{"formula": "Hf₂Cr₃Mn", "sg": "R3̄m, #166", "xc": "HSE06", "calculated electronic band gap [eV]": 0.00}
{"formula": "MoPdGe", "sg": "P-62m", "xc": "PBEsol", "calculated electronic band gap [eV]": 0.00}
{"formula": "Mg₂GaBiO₆", "sg": "R3, #146", "case": "-4.5% biaxial strain in the (10-10) plane", "xc": "PBEsol", "calculated electronic band gap [eV]": 1.46}
{"formula": "BaO2", "sg": "Immm", "xc": "LDA", "calculated electronic band gap [eV]": 1.95}
{"formula": "In₃GaAlAs₅", "sg": "R3m, #160", "xc": "SOGGA11-X", "calculated electronic band gap [eV]": 2.22}
{"formula": "CaLu₂AlO", "sg": "P4/mmm, #123", "xc": "HSE12s", "calculated electronic band gap [eV]": 0.00}
{"formula": "Ta₃V₂", "sg": "I4/mmm, #139", "xc": "HSE06", "calculated electronic band gap [eV]": 0.00}
{"formula": "Pb2HgSeTe2", "sg": "P1", "xc": "r2SCAN+rVV10", "calculated electronic band gap [eV]": 0.73}
{"formula": "MgCd₃SeSTe₂", "sg": "Pm, #6", "xc": "HSE12", "calculated electronic band gap [eV]": 1.90}
{"formula": "GeS₂", "sg": "I4̄2d, #122", "case": "-1.2% uniaxial strain along [110]", "xc": "GLLB-SC", "calculated electronic band gap [eV]": 4.19, "measured": "unstrained GeS2 (phase not stated): band gap = 3.4 eV"}
{"formula": "Ni₃Ag₃O₄", "sg": "R3̄m, #166", "xc": "r²SCAN", "calculated electronic band gap [eV]": 0.00}
{"formula": "HfZrTa₂V₄Ge₄", "sg": "I4mm, #107", "xc": "r²SCAN", "calculated electronic band gap [eV]": 0.00}
{"formula": "NaTlS", "sg": "P4/nmm, #129", "case": "on the lattice of AgTlS", "xc": "DD-RSH-CAM", "calculated electronic band gap [eV]": 2.05}
{"formula": "Sr2Ge4Sb3As", "sg": "Cm", "case": "on the lattice of Sr2Sn4Sb3As", "xc": "HSE06", "calculated electronic band gap [eV]": 0.23}
{"formula": "SiGe", "sg": "Fmmm, #69", "case": "-1% biaxial strain in the (001) plane", "xc": "r2SCANh", "calculated electronic band gap [eV]": 0.45, "measured": "Si0.5Ge0.5 (alloy, amorphous): optical gap = 1.45 eV (film, hydrogenated a-Si,Ge:H, about 50 at.% Ge, glow discharge, Tauc plot)"}
{"formula": "IO₂F", "sg": "Cc, #9", "case": "+2% biaxial strain in the (010) plane", "xc": "HSE06+D3(BJ)", "remark": "doubtful: it relaxed to a cell whose proportions differ from the given one's by over 8%", "calculated electronic band gap [eV]": 4.41}
{"formula": "B₂PAs", "sg": "P4̄m2, #115", "case": "at 8 GPa", "xc": "DSH", "calculated electronic band gap [eV]": 1.79}
{"formula": "TiNb2Sb", "sg": "P42/mmc", "xc": "LDA", "calculated electronic band gap [eV]": 0.00}
{"formula": "Hg₅SSe₂Te₂", "sg": "R3m, #160", "xc": "HSE06", "calculated electronic band gap [eV]": 0.00}
{"formula": "Al₅PSb₄", "sg": "R3m, #160", "case": "at 3 GPa", "xc": "HSE03", "calculated electronic band gap [eV]": 0.85}
{"formula": "LiO", "sg": "C2/m, #12", "case": "-3.6% uniaxial strain along [010], other dimensions held", "xc": "HSE06", "calculated electronic band gap [eV]": 4.87, "measured": "unstrained LiO (P63/mmc): optical gap = 3.0 eV (powder, 295 K, UV/Vis diffuse reflectance)"}
{"formula": "In₃Al₂N₃As₂", "sg": "R3m, #160", "xc": "HISS", "calculated electronic band gap [eV]": 0.00}
{"formula": "Mg₈Cu₂AlZn", "sg": "P422, #89", "case": "+1% uniaxial strain along [001], other dimensions held", "xc": "HSE06", "calculated electronic band gap [eV]": 0.00}
{"formula": "Nb4AuC2S", "sg": "P-6m2", "xc": "HSE06", "calculated electronic band gap [eV]": 0.00}
{"formula": "ScBiO₃", "sg": "C2/m, #12", "xc": "optB86b-vdW", "calculated electronic band gap [eV]": 2.35}
{"formula": "CsRbAs₂H₂", "sg": "Cm, #8", "xc": "TASK", "calculated electronic band gap [eV]": 1.87}
{"formula": "SiHF₃", "sg": "Cmc2₁, #36", "case": "at 1.5 GPa", "xc": "r2SCAN+rVV10", "calculated electronic band gap [eV]": 8.98}
{"formula": "LaRu₂GeP", "sg": "I4mm, #107", "xc": "mBEEF", "calculated electronic band gap [eV]": 0.00}
{"formula": "CaLaPdAg", "sg": "F4̄3m, #216", "xc": "HSE06", "calculated electronic band gap [eV]": 0.00}
{"formula": "Rb₂HfIBr₅", "sg": "I4mm, #107", "xc": "r²SCAN", "calculated electronic band gap [eV]": 3.11}
{"formula": "Ge₅Si₃", "sg": "P4̄m2, #115", "xc": "HISS", "calculated electronic band gap [eV]": 1.22}
{"formula": "Ga₂GeSe", "sg": "I4̄2d, #122", "xc": "HSE06", "calculated electronic band gap [eV]": 1.11}